Simulation summary

## YCo₂AlC in Cmcm, #63, Rh_Co center, 1/12 substitution
PET-OMat-S (machine-learned potential) results
substitution energy E_sub: -0.54 eV

## Co₄Pd₃ in Immm, #71
PET-OMat-S (machine-learned potential) results
Hill shear modulus: 60.01 GPa
Hill-averaged Young's modulus: 160.9 GPa
isotropic Poisson ratio (VRH): 0.341
longitudinal wave velocity of the polycrystalline aggregate: 4.939 km/s
speed of sound (shear waves, polycrystal): 2.429 km/s
Debye temperature from elastic constants: 345.9 K

## Y6PSe3S2 in C2/m, neutral Se-on-S antisite, 36-atom cell, from the pure elements
PET-OMAD-S (machine-learned potential) results
E_form: 0.63 eV

## RbCo₃O₆ in C2/m, #12
WC results
remark: doubtful: it includes the strain energy of another functional's geometry
heat of formation: -1.32 eV per atom

## LaCo₄B₄(001) surface in P4₂/n, #86, film 7.5 angstroms in thickness
WC results
N(E) within ~0.2 eV of EF: 0.631 states/eV per atom

## Ta₄Cr₂C₃ in P3m1, #156
WC results
N(E) within ~0.4 eV of EF: 0.437 states/eV per atom

## rocksalt uranium nitride
HISS results
remark: doubtful
mean atomic volume: 16.3 A^3/atom
lab value: volume 14.62 Å³/atom (diffraction)

## AgHg₂AlS₄(100) surface in I-42m, #121, film 11.5 angstroms in thickness
HSE06 hybrid DFT results
mean nearest-neighbour distance: 2.330 Å
distance between the top and bottom atomic planes of the slab: 11.82 Å
minimum nearest-neighbour distance: 2.221 Å